Computed values

Q: What does r2SCAN give for Ta2TiSi2C5 (space group P3m1)?
A: The mean atomic volume is 12.4 Å^3/atom.

Task: estimate the r2SCAN+D3(BJ) result for C5H9NO6S (space group P-1) (+1.5% uniaxial strain along [001]).
Answer: mean atomic volume 9.5 Å^3/atom
Experiment gives unstrained C5H9NO6S (P-1) a volume of 10.08 Å³/atom (295 K, diffraction).

Q: What does r2SCAN give for EuAgTeF (space group P4/nmm)?
A: The mean atomic volume is 22.2 Å^3/atom.

Q: What does PET-MAD-S 1.6 (machine-learned potential) give for InGaS3 (space group P61)?
A: The mean atomic volume is 23.7 Å^3/atom.

Q: What does PBEsol give for Ta6PdSn (space group P3)?
A: The mean atomic volume is 17.6 Å^3/atom.

Q: What does PBEsol give for Hf6NiBi2 (space group P-62m)?
A: The mean atomic volume is 20.8 Å^3/atom.

Task: estimate the r2SCAN result for ScTa3 (space group Fm-3m).
Answer: mean atomic volume 18.9 Å^3/atom

Q: What does PBEsol give for Ca6SSe3Te2 (space group C2/m)?
A: The mean atomic volume is 26.8 Å^3/atom.

Q: What does r2SCAN give for rhombohedral double perovskite Ba2BiTaO6 (at 9 GPa)?
A: The mean atomic volume is 14.9 Å^3/atom.

Q: What does LDA give for ScAgGa (space group P-6m2)?
A: The mean atomic volume is 17.2 Å^3/atom.

Task: estimate the MACE-MPA-0 (machine-learned potential) result for Ag4CuIn (space group F-43m).
Answer: mean atomic volume 19.5 Å^3/atom

Q: What does HSE06+D3 give for C8H10N2O6 (space group P1) (at 1.5 GPa)?
A: The mean atomic volume is 8.4 Å^3/atom.
In experiments on C8H10N2O6 (P1) at ambient pressure, the volume is 9.63 Å³/atom (293 K, diffraction).

Q: What does optPBE-vdW give for Ca2Al3Ga5 (space group P2)?
A: The mean atomic volume is 21.0 Å^3/atom.

Q: What does PBEsol give for VCrB2 (space group Amm2)?
A: The mean atomic volume is 8.5 Å^3/atom.

Q: What does LDA give for LiVPtHg (space group F-43m)?
A: The mean atomic volume is 14.5 Å^3/atom.

Q: What does r2SCAN give for VMoAlGe3 (space group Cm)?
A: The mean atomic volume is 14.8 Å^3/atom.